{"compound": "SnF3", "space_group": "P-1", "method": "r²SCAN+rVV10", "calculated smallest direct gap [eV]": 3.25, "calculated E_gap with SO coupling [eV]": 2.78}
{"compound": "CaPuBr6", "space_group": "R-3", "method": "HSE06", "calculated smallest direct gap [eV]": 2.06}
{"compound": "Li3PbF7", "space_group": "Cm", "method": "HSE06", "calculated smallest direct gap [eV]": 5.11, "calculated E_gap with SO coupling [eV]": 4.92, "calculated lowest direct energy gap with spin–orbit effects [eV]": 5.14}
{"compound": "CsCeHgTe3", "space_group": "Cmcm", "method": "HSE06", "calculated smallest direct gap [eV]": 1.87}
{"compound": "NiP2TeO8", "space_group": "P-1", "method": "HSE06", "calculated smallest direct gap [eV]": 4.92, "calculated E_gap with SO coupling [eV]": 4.81}
{"compound": "KNbOBr4", "space_group": "C2", "method": "HSE06", "calculated smallest direct gap [eV]": 2.82, "calculated E_gap with SO coupling [eV]": 2.73}
{"compound": "C5H5BBrF4N", "space_group": "C2/c", "method": "HSE06", "calculated smallest direct gap [eV]": 4.88, "calculated E_gap with SO coupling [eV]": 4.76}
{"compound": "C16H12CdN10S2", "space_group": "P-1", "method": "HSE06", "calculated smallest direct gap [eV]": 4.17, "calculated E_gap with SO coupling [eV]": 4.15}
{"compound": "Rb3Cu2F7", "space_group": "I4/mmm", "method": "HSE06", "calculated smallest direct gap [eV]": 3.61}
{"compound": "KTlBeCl4", "space_group": "P2_1/m", "method": "HSE06", "calculated smallest direct gap [eV]": 5.80, "calculated E_gap with SO coupling [eV]": 5.32, "calculated lowest direct energy gap with spin–orbit effects [eV]": 5.32}
{"compound": "Ag2HgGeTe2Se2", "space_group": "C2", "method": "HSE06", "calculated smallest direct gap [eV]": 0.58, "calculated E_gap with SO coupling [eV]": 0.43, "calculated lowest direct energy gap with spin–orbit effects [eV]": 0.43}
{"compound": "RbSn2BrCl4", "space_group": "I4/mcm", "method": "HSE06", "calculated smallest direct gap [eV]": 3.45, "calculated E_gap with SO coupling [eV]": 3.32, "calculated lowest direct energy gap with spin–orbit effects [eV]": 3.37}
{"compound": "Cu2GaCrO4", "space_group": "P-3m1", "method": "HSE06", "calculated smallest direct gap [eV]": 2.93, "observed": "Cu2GaCrO4 (alloy, 3-layer polytype, R-3m): smallest direct gap 3.2 eV (film, 10 K, transmittance)"}
{"compound": "C11H9CuN2O6P", "space_group": "P-1", "method": "HSE06", "calculated smallest direct gap [eV]": 3.69}
{"compound": "CaMgP", "space_group": "I4/mmm", "method": "HSE06", "calculated smallest direct gap [eV]": 0.54, "calculated E_gap with SO coupling [eV]": 0.06, "calculated lowest direct energy gap with spin–orbit effects [eV]": 0.54}
{"compound": "CuSeO3·2H2O", "space_group": "P212121", "method": "r²SCAN", "calculated smallest direct gap [eV]": 1.77}